| Crystal | Symmetry | System | Theory | Remark | Result | lab value |
|---|---|---|---|---|---|---|
| C3 Hf1 Ta2 | C2/m | uniaxially strained by +1.5% along [010] | GGA-PBE | - | volume 11.7 Å³/atom | - |
| ordered PdNiGe0.5Si1.5 | Pm | - | LDA | - | volume 13.3 Å³/atom | - |
| Ge1 Hf1 O4 | P63mc | - | LDA | - | calculated band gap 4.61 eV | - |
| Al1 Mg1 | P2/m | - | GGA-PBEsol | - | density of states within about 0.2 eV of the Fermi level 0.452 states/eV per atom | - |
| Ge2 Pd1 Pt5 Si1 | Amm2 | P = 3 GPa | TPSS | - | density of states within about 0.2 eV of the Fermi level 0.210 states/eV per atom | - |
| NiCu2 | Fm-3m | - | LAK | - | volume 14.1 Å³/atom | - |
| ordered Cd0.5Zn0.5Se | P3m1 | - | GGA-PBEsol | - | hole mass (harmonic mean over directions) 0.195 m_e; shear modulus (Hill average) 19.66 GPa; Young's modulus (Hill average) 52.85 GPa; elastic constant C11 80.92 GPa; elastic constant C12 44.13 GPa | - |
| In2SbBi | P4mm | at 6 GPa | LDA | - | density of states at the Fermi level 0.390 states/eV per atom; mean Fermi velocity 7.280 10⁵ m/s | - |
| BiGaO3 | R3c | -0.75% biaxial strain in the (0001) plane | PET-OMAD-S (machine-learned potential) | - | energy relative to the unstrained cell 1.475 meV/atom; mean in-plane stress, positive in tension -2.595 GPa | - |
| MgCdSnGeO6 | R3 | +1% uniaxial strain along [1-100] | RPBE | - | electron effective mass 0.24 m_e | - |
| Bi2 Co3 Te2 | C2/m | - | GGA-PBE | - | magnetic moment 0.20 μB/atom | - |
| Al1 As6 Ga6 Sb1 | Cm | +1.6% (001) biaxial strain | GGA-PBEsol | - | longest distance from Ga to its first shell of neighbours 2.638 Å; strain normal to the (001) plane -1.215 % | - |
| Heusler MnNi2Sb | Fm-3m | - | GGA-PBE | - | density 8.763 g/cm³; mean distance to the nearest neighbour 2.625 Å; lattice constant a 6.063 Å; mean distance from the Ni site to its 8 nearest neighbours 2.625 Å | a = 6.001 Å |
| Al3 C3 In1 | P-6m2 | - | PET-MAD-S 1.6 (machine-learned potential) | - | formation energy 0.20 eV/atom | - |
| Bi1 F1 S2 Sr1 | P4/nmm | - | r²SCAN | - | calculated band gap 1.07 eV | optical gap = 1.07 eV (at an unstated temperature, by optical absorption, on a powder) |
| Ag5 Co6 Ru3 | P3m1 | keeping the Ru3Co6Cu5 lattice | GGA-PBEsol | doubtful | calculated band gap 0.00 eV | - |
| In4TeSeS2 | - | sheet, +1% uniaxial strain in its plane, at right angles to a shortest lattice vector | GLLB-SC | - | electron effective mass 0.24 m_e | - |
| O5 V2 | I4/mmm | - | LDA | doubtful: it includes the strain energy of another functional's geometry | formation energy -2.41 eV/atom | O5 V2 (Pmmn): formation enthalpy = -373 kcal/mol (298 K) |
| B4 Co2 Fe1 Ni1 | Pm | -4.5% (100) biaxial strain, out-of-plane dimension fixed | GGA-PBE | - | mean distance to the nearest neighbour 1.907 Å; shortest distance from Ni to its first shell of neighbours 2.064 Å; longest distance from Ni to its first shell of neighbours 2.097 Å | - |
| TlBiS2 | R-3m | at 2 GPa | r²SCAN | - | lattice constant a 4.073 Å; lattice constant c 21.91 Å; density 7.557 g/cm³; mean distance to the nearest neighbour 2.905 Å; shortest distance from Tl to its first shell of neighbours 3.142 Å; longest distance from Tl to its first shell of neighbours 3.142 Å | TlBiS2 (rhombohedral, R-3m) at ambient pressure: a = 4.15 Å |
| Nb1 Pt1 Se4 | P21/m | - | r²SCAN | - | density of states within about 0.4 eV of the Fermi level 0.382 states/eV per atom | - |
| ordered Ga0.5Al0.5P | P-4m2 | uniaxially strained by +1.6% along [100] | r2SCAN+D3(BJ) | - | volume 20.5 Å³/atom | - |
| FeMnB | Fmmm | - | GGA-PBE | - | density of states within about 0.2 eV of the Fermi level 0.955 states/eV per atom; spin polarisation near the Fermi level 13.55 %; largest spin moment on one atom 1.863 μB | - |
| ordered Ta0.5Nb0.5WAs4 | Cm | - | r²SCAN | - | volume 17.6 Å³/atom | - |